DFT results

K<sub>2</sub>Al<sub>2</sub>Sb<sub>2</sub>O<sub>7</sub> in P-3m1, #164, gap: G0W0; the Bethe-Salpeter equation (on r2SCAN's bands, from G0W0's gap); calculated lowest dipole-allowed excitonic transition energy (using the G_0W_0 gap): 4.89 eV
CaZnF<sub>4</sub> in C2/c, #15; r2SCAN+rVV10; calculated direct gap E<sub>g</sub>^dir: 5.99 eV
Pd4HgPb7 in P-43m; r2SCAN meta-GGA; volume: 25 Å3/atom
LiMgAlH<sub>6</sub> in P321, #150; r2SCAN meta-GGA; calculated bandgap energy: 4.1 eV
GaMo<sub>3</sub>Te<sub>3</sub> in P6<sub>3</sub>/m, #176; r2SCAN+rVV10; theoretical density: 7.30 g/cc; energy relative to competing phases: 83 meV/atom; crystal binding energy relative to isolated atoms: 4.29 eV/atom
rocksalt YN in Fm-3m, #225, temperature: 300; r2SCAN meta-GGA; four-phonon (4ph) share of scattering among the phonons responsible for heat transport at 300 K from the Peierls–Boltzmann equation in r2SCAN: 8 %; thermal-conductivity-weighted median phonon mean free path at 300 K from r2SCAN BTE calculations: 36.7 nm
NaTl<sub>3</sub>Te<sub>4</sub> in I422, #97; r2SCAN+rVV10; theoretical density: 7.44 g/cc; energy relative to competing phases: 40 meV/atom; crystal binding energy relative to isolated atoms: 2.67 eV/atom
N-phase NaNbO<sub>3</sub>; evGW0 from r2SCAN; smallest direct gap from eigenvalue self-consistent GW0: 4.88 eV; vs lab value: NaNbO3 (Pbcm): smallest direct gap = 4.45 eV (295 K, spectroscopic ellipsometry)